Ag5Cu (space group P-3m1), (11-20) face, 8.5 Å film by HSE06 hybrid DFT (remark: doubtful: it includes the strain energy of another functional's geometry) -> surface energy per unit area 0.89 J m-2
Sc3Hf2N4 (space group C2/m), As_N defect (next to 3 Hf and 3 Sc), 1 in 12 by HSE06 hybrid DFT -> average DOS within approximately ±0.4 eV of the Fermi level 0.267 states/eV per atom
åkermanite-type Ba2CoGe2O7, neutral H_i defect, 24-atom cell by r2SCAN+rVV10 -> net spin magnetization integrated over the cell 5 μB, maximum local spin moment 2.531 μB
Ta6RhPt5 (space group Immm), neutral Ta vacancy (next to 7 Pt, 1 Rh and 4 Ta), 36-atom cell by SOGGA -> average DOS within approximately ±0.4 eV of the Fermi level 0.656 states/eV per atom
Ni12Sn3Sb (space group P4/mmm) by LAK -> average DOS within approximately ±0.4 eV of the Fermi level 0.625 states/eV per atom
MgTe (space group R3m), As substituting for Te (site 1 of 3), 1 in 21 by HSE06 hybrid DFT -> theoretical largest spacing between adjacent energy levels near the Fermi level 2.081 eV, theoretical E_gap (HOMO-LUMO) 0.869 eV, net spin magnetization integrated over the cell 1 μB, maximum local spin moment 0.419 μB; vs lab value: undoped MgTe (F-43m): band gap = 3.67 eV (2 K)
YPdAuAg (space group I-4m2), (100) face, 6.2 Å film by r2SCAN+SOC -> theoretical VBM–CBM gap 0.00 eV
In3Ag5 (space group Amm2) by DFT (PBEsol) -> cell volume per atom 18.6 A^3/atom
CaAl2Te4 (space group Cccm), Se_Te defect (site 2 of 2), 1 in 16 by HSE06 hybrid DFT (remark: doubtful: it includes the strain energy of another functional's geometry) -> ΔE_sub -0.66 eV
CeCoSi2 (space group Cmcm), Ga_Si defect (3-fold site), 1 in 16 by DFT (PBEsol) -> ΔE_sub 0.64 eV
Mg3CdZn2S6 (space group Cm) by MACE-MPA-0 (machine-learned potential) -> cell volume per atom 22.7 A^3/atom
Pd8AgZn2 (space group C2/m), neutral V_Pd defect (site 2 of 4), 33-atom cell, from the pure elements by WC (remark: doubtful: it includes the strain energy of another functional's geometry) -> E_form 1.54 eV
Ag2Cu3In (space group Cm), (010) face, 4.6 Å film by r2SCAN meta-GGA -> average DOS within approximately ±0.2 eV of the Fermi level 0.337 states/eV per atom
FeCo5Ga6 (space group Immm) by MACE-MPA-0 (machine-learned potential) -> compression modulus 170 GPa
Cs2AgF4 (space group I4/mmm) by DFT-LDA -> cell volume per atom 19.2 A^3/atom; vs lab value: volume = 21.27 Å³/atom (diffraction)
Sc4Sb3Se (space group Pmm2) by r2SCAN meta-GGA -> lattice constant a 4.088 Å, b-axis lattice constant 6.821 Å, lattice parameter c 7.101 Å
LaSbO4 (lanthanum orthoantimonate) (space group C2/c), (001) face, 6.1 Å film by r2SCAN meta-GGA -> electron affinity (EA) 3.17 eV
TaVRuAl (space group F-43m), (110) face, 8.7 Å film by DFT (PBEsol) -> surface energy per unit area 2.53 J m-2
Ca3Ni8In (space group R3m) by HISS -> average DOS within approximately ±0.4 eV of the Fermi level 0.425 states/eV per atom
Mo2SSeTe2 (space group C2/m) by r2SCAN+D3(BJ) -> ΔE_f -0.55 eV/atom
Ba2In2O5 (barium indate) (space group Ima2), Tl_In defect (4-fold site), 1 in 8 by MS-PBEl -> theoretical largest spacing between adjacent energy levels near the Fermi level 0.941 eV, theoretical E_gap (HOMO-LUMO) 0.941 eV; vs lab value: Ba2In2O5 (Ima2): optical gap = 2.94 eV (at an unstated temperature, by diffuse reflectance spectroscopy, on a polycrystal)
Ta4MoC4 (space group I4/m), (100) surface, 10.4 Å film by HSE06 hybrid DFT -> work function φ 3.56 eV
Ca2AuCu3Ge4 (space group P-4m2), In_Au defect, 1 in 4 by r2SCAN+SOC -> average DOS within approximately ±0.4 eV of the Fermi level 0.349 states/eV per atom
BaPtAl6 (space group P4/mmm), neutral H_i defect, 32-atom cell, from the pure elements by PET-MAD-S 1.6 (machine-learned potential) -> E_form 0.11 eV
cubic lithium sulfide, neutral V_S defect, 48-atom cell by HSE06@PBE -> theoretical largest spacing between adjacent energy levels near the Fermi level 2.319 eV, theoretical E_gap (HOMO-LUMO) 1.898 eV
wolframite-type gallium tantalate, Sr_Ta defect, 1 in 4 by r2SCAN+D3(BJ) -> ΔE_sub 7.27 eV
Tl2WBr6 (space group I4/m) by DFT (PBEsol) -> average DOS within approximately ±0.2 eV of the Fermi level 1.067 states/eV per atom, isotropic shear modulus μ (Hill approximation) 5.21 GPa, VRH-averaged elastic modulus E 14.35 GPa, C11 34.77 GPa, C12 8.71 GPa, C13 15.87 GPa
CrBO4 (space group I-4), neutral B_i defect, 30-atom cell by r2SCAN meta-GGA -> net spin magnetization integrated over the cell 8 μB, maximum local spin moment 2.940 μB
ScPt2Zn (space group I4/mmm), neutral Zn vacancy, 32-atom cell, from the pure elements by PET-OMat-S (machine-learned potential) -> E_form 1.36 eV
Sc2ZrZn (space group P4/mmm) by r2SCAN-L -> average DOS within approximately ±0.2 eV of the Fermi level 1.066 states/eV per atom
SrCa3Zr4N8 (space group C2/m) by HSE03+SOC -> cell volume per atom 13.4 A^3/atom
In3Sb2 (space group P-3m1), (10-10) surface, 8.5 Å film by HSE06 hybrid DFT (remark: doubtful: it includes the strain energy of another functional's geometry) -> surface energy per unit area 0.39 J m-2